Computed values

orthorhombic SmAlO3
functional: HSE06+D3
isotropic shear modulus: 132 GPa
isotropic Young's modulus: 327 GPa
isotropic Poisson's ratio: 0.239
elastic constant C11: 332 GPa
elastic constant C12: 108 GPa
elastic constant C13: 123 GPa
measured: shear modulus 123 GPa (perovskite, isotropic aggregate value)

rhombohedral Bi (R-3m)
functional: RPBE
isotropic shear modulus: 8.96 GPa
isotropic Young's modulus: 23.4 GPa
isotropic Poisson's ratio: 0.304
elastic constant C11: 56.2 GPa
elastic constant C12: 19.5 GPa
elastic constant C13: 13.8 GPa
measured: shear modulus 12 GPa (static), Young's modulus 32 GPa (in tension), Poisson's ratio 0.33 (isotropic), C11 63.5 GPa (single crystal, 301 K, adiabatic), C12 24.9 GPa (single crystal, 295 K), C13 24.7 GPa (single crystal, ultrasonic pulse echo)

wurtzite CuH
functional: HSE06+D3
isotropic shear modulus: 42.3 GPa
isotropic Young's modulus: 114 GPa
isotropic Poisson's ratio: 0.346
elastic constant C11: 178 GPa
elastic constant C12: 97.8 GPa
elastic constant C13: 93.3 GPa

rock salt RbBr
functional: HSE06+D3
isotropic shear modulus: 7.42 GPa
isotropic Young's modulus: 19.3 GPa
isotropic Poisson's ratio: 0.298
elastic constant C11: 41.6 GPa
elastic constant C12: 3.1 GPa
elastic constant C13: 3.1 GPa
measured: shear modulus 6.35 GPa (rock salt, single crystal, 300 K, Hill average of measured single-crystal constants, ultrasonic pulse), Young's modulus 16.71 GPa (NaCl structure, polycrystal, 298 K, Voigt-Reuss-Hill average of single-crystal constants, from single-crystal elastic constants), Poisson's ratio 0.298 (rock salt, single crystal, 295 K, Hill average of single-crystal constants, ultrasonic pulse), C11 31.6 GPa (NaCl structure, 298 K, adiabatic), C12 4.8 GPa (single crystal)

GdPdBi (F-43m)
functional: PBE+D3
isotropic shear modulus: 39.2 GPa
isotropic Young's modulus: 102 GPa
isotropic Poisson's ratio: 0.298
elastic constant C11: 137 GPa
elastic constant C12: 57.5 GPa
elastic constant C13: 57.5 GPa
measured: Young's modulus 102 GPa (half-Heusler, polycrystal, PEM)

mullite-type BiMn2O5
functional: DFT-LDA
isotropic shear modulus: 80.3 GPa
isotropic Young's modulus: 209 GPa
isotropic Poisson's ratio: 0.303
elastic constant C11: 209 GPa
elastic constant C12: 126 GPa
elastic constant C13: 122 GPa

body-centered cubic V
functional: r2SCAN meta-GGA
isotropic shear modulus: 27.8 GPa
isotropic Young's modulus: 79.6 GPa
isotropic Poisson's ratio: 0.431
elastic constant C11: 274 GPa
elastic constant C33: 274 GPa
elastic constant C44: 15.5 GPa
measured: shear modulus 46.7 GPa (A2), Young's modulus 128 GPa (bcc), Poisson's ratio 0.366, C11 227.95 GPa (cubic, single crystal, 300 K), C44 42.6 GPa (single crystal)

wurtzite-derived BeSiN2
functional: RPBE
isotropic shear modulus: 169 GPa
isotropic Young's modulus: 400 GPa
isotropic Poisson's ratio: 0.185
elastic constant C11: 472 GPa
elastic constant C12: 111 GPa
elastic constant C13: 72.1 GPa

α-quartz-type GaAsO4 (No. 152)
functional: AM05
isotropic shear modulus: 22.7 GPa
isotropic Young's modulus: 55.3 GPa
isotropic Poisson's ratio: 0.218
elastic constant C11: 51.3 GPa
elastic constant C12: 16.5 GPa
elastic constant C13: 20.8 GPa
measured: C11 59.3 GPa (by Brillouin spectroscopy, on a single crystal), C12 21.1 GPa (single crystal, Brillouin spectroscopy)

perovskite YTiO3 (Pnma)
functional: r2SCAN+D3
isotropic shear modulus: 85.9 GPa
isotropic Young's modulus: 225 GPa
isotropic Poisson's ratio: 0.311
elastic constant C11: 326 GPa
elastic constant C12: 155 GPa
elastic constant C13: 168 GPa

Na2Mg(CO3)2 (No. 148)
functional: r2SCAN meta-GGA
isotropic shear modulus: 42.3 GPa
isotropic Young's modulus: 107 GPa
isotropic Poisson's ratio: 0.271
elastic constant C11: 188 GPa
elastic constant C12: 48.6 GPa
elastic constant C13: 36.8 GPa

Re2C (No. 194)
functional: B3LYP
isotropic shear modulus: 270 GPa
isotropic Young's modulus: 662 GPa
isotropic Poisson's ratio: 0.227
elastic constant C11: 728 GPa
elastic constant C12: 220 GPa
elastic constant C13: 199 GPa